Simulation summary

crystal  symmetry  case  theory  average volume per atom [Å³/atom]  observed
monoclinic GeHf2O8Zr  Cm, monoclinic  -  PBE  11.3  -
hexagonal MoS2TaTe2  P-6m2, hexagonal  +1.6% uniaxial strain along [0001]  LDA  20.5  -
orthorhombic LaScO3  Pnma  +2.4% biaxial strain in the (001) plane  MACE-MPA-0 (machine-learned potential)  13.9  unstrained LaScO3 (Pnma): volume = 13.31 Å³/atom (diffraction)
huntite-type Al3B4GdO12  -  -  PBE+U  9.3  volume = 9.06 Å³/atom (diffraction)
monoclinic GeMg2N4Si  Pc, monoclinic  +1.5% uniaxial strain along [100]  LDA  11.1  -
monoclinic CrO6W  Pm, monoclinic  -  LDA+U  14.1  -
orthorhombic Bi2Eu5Ge2  Cmce, orthorhombic  -  PBE+U  33.5  -
rhombohedral SSeSn  R3m, rhombohedral  -0.8% uniaxial strain along [1-100]  SevenNet-0 (machine-learned potential)  26.2  -
trigonal AsGeNZn  P3m1, trigonal  -  PBE  17.3  -
rhombohedral MnSe3Sn  R3, rhombohedral  -2% uniaxial strain along [0001]  PBE  24.5  -
L12 Fe3Pd  -  spins ferromagnetic  SCAN  12.9  Fe3Pd (Pm-3m): volume = 13.91 Å³/atom (diffraction)
Ga2Al2SiO8  Cm  -0.75% biaxial strain in the (001) plane  MACE-MPA-0+D3(BJ) (machine-learned potential)  10.0  -
MgInAlO4  R3m  at 3 GPa  MACE-MPA-0 (machine-learned potential)  11.3  -
monoclinic ordered Ga0.2Al0.8As  Cm, monoclinic  -3% uniaxial strain along [001]  PET-MAD-S 1.6+D3(BJ) (machine-learned potential)  22.1  -
rhombohedral ordered CdS0.5Se0.5  R-3m, rhombohedral  -  revTPSS  21.6  -
tetragonal Ba3O9Ti2Zr  P4/mmm, tetragonal  -  PBEsol  13.3  -
monoclinic CN5Nb3Ta3  Cm, monoclinic  +1.6% biaxial strain in the (001) plane  PBEsol  10.7  -
trigonal CFeV  P3m1, trigonal  -0.8% uniaxial strain along [0001]  MACE-MPA-0 (machine-learned potential)  9.9  -
fluorite-type gold dialuminide  -  -0.5% uniaxial strain along [111]  r2SCAN  18.1  unstrained AuAl2 (Fm-3m): volume = 18.00 Å³/atom (diffraction)
trigonal ordered In0.5Ga0.5Sb  P3m1, trigonal  -3.6% uniaxial strain along [11-20]  RPBE+D3  32.1  -
monoclinic CoGePdSi  Pm, monoclinic  -  LDA  13.2  -
rhombohedral CdHgSeTe  R3m, rhombohedral  +1% biaxial strain in the (0001) plane  PBE  33.7  -
L12 GeNi3  -  -  RPBE  11.7  -
rhombohedral ordered InP0.5Sb0.5  R3m, rhombohedral  at 8 GPa  PBE  27.4  -
tetragonal Ir4Li8MgMn3  P-42m, tetragonal  -  PBE  13.7  -
trigonal Mg2N2Sr  P-3m1, trigonal  -2.4% biaxial strain in the (0001) plane  MACE-MPA-0+D3(BJ) (machine-learned potential)  13.7  -
hexagonal Ga2N4NbTa  P-6m2, hexagonal  P-6m2 order with 40% unlike pairs  MACE-MPA-0 (machine-learned potential)  10.4  -
PdTe2  P-3m1  at 4 GPa  r2SCAN  23.5  PdTe2 (P-3m1) at ambient pressure: volume = 23.90 Å³/atom (113 K, diffraction)
chalcopyrite CuGaSe2  I-42d  +0.75% biaxial strain in the (001) plane  PET-OMat-S (machine-learned potential)  22.8  unstrained CuGaSe2 (I-42d): volume = 21.76 Å³/atom (293 K, diffraction)
orthorhombic CuNi2Sn  Ama2, orthorhombic  +1% biaxial strain in the (001) plane  PBEsol  13.0  unstrained CuNi2Sn (Fm-3m): volume = 13.05 Å³/atom (diffraction)
rhombohedral ordered In0.2Al0.8  R-3m, rhombohedral  -  PBE  18.9  -
orthorhombic NbO8TiV2  Cmm2, orthorhombic  -  PET-OMat-S (machine-learned potential)  11.1  -